Simulation summary

Formula  Space group  Case  Functional  Remark  Result  expt.
delafossite LaCuO2  -  ε_biax = +2.4% in the (0001) plane  SCAN+rVV10  -  V/N 18.4 A^3/atom  unstrained LaCuO2 (R-3m): volume 18.10 Å³/atom (diffraction)
Co8SiGe  P4/m, #83  -  PBEsol  -  DOS within ~0.4 eV of EF 1.266 states/eV per atom; spin polarisation of the electronic states near the Fermi level -39.65 %; Hill shear modulus 80.96 GPa; Young's modulus E in the Hill approximation 217.2 GPa; largest normal-mode wavenumber at the simulation cell's Brillouin-zone center 322.1 cm-1; highest spin moment of any atom 1.174 μB  -
HfSiO4  I41/amd  -  r²SCAN+D3(BJ)  -  total (electronic + ionic) dielectric constant 11.5  static permittivity 9.71 (powder, LCR meter at 1 MHz)
Fr2MoOI5  I4mm, #107  -  PBEsol  not the ground state  V/N 40.9 A^3/atom  -